| Compound | Space group | System | experiment | Functional | Remark | Result |
|---|---|---|---|---|---|---|
| Y2In3Ga3N8 | P3m1 | - | - | HSE06 hybrid DFT | - | computed E_gap 1.6 eV |
| epsilon-indium monoselenide | - | - | - | r2SCAN+D4 | - | cell volume per atom 30 Å³/atom |
| TaO2 | P42/mnm | on the lattice of VO2 | - | WC | - | D(E) averaged from about 0.2 eV below to about 0.2 eV above EF 0.420 states/eV per atom |
| SrBiSbSnO6 | R3 | - | - | DFT (PBEsol) | doubtful | effective mass of electrons 1.45 mₑ |
| Pd3InSnBi | R3 | - | - | HSE06 hybrid DFT | without LO-TO splitting | highest optical phonon frequency at Γ 183 1/cm |
| MgCrO4 (magnesium chromate) | Cmcm | - | volume = 11.78 Å³/atom (diffraction) | DFT (PBEsol) | - | cell volume per atom 12 Å³/atom |
| Ba2CuNiGe6 | Amm2 | at 4 GPa | - | HSE06 hybrid DFT | - | cell volume per atom 20 Å³/atom |
| ZnGa2Se3Te | P1 | - | - | WC | doubtful: it includes the strain energy of another functional's geometry | E_f -0.5 eV per atom |
| NaZrAsO5 | C2/c | - | - | r2SCAN0+SOC | - | computed E_gap 6.3 eV |
| NbIn3 | I4/mmm | - | - | DFT (PBEsol) | - | bulk elastic modulus 105 GPa |
| AuNCO | Cmcm | - | - | evGW0@PBEsol | - | computed lowest direct band-gap energy E_dir 2.238 eV |
| TbTlSe2 | R-3m | - | - | r2SCAN meta-GGA | - | cell volume per atom 29 Å³/atom |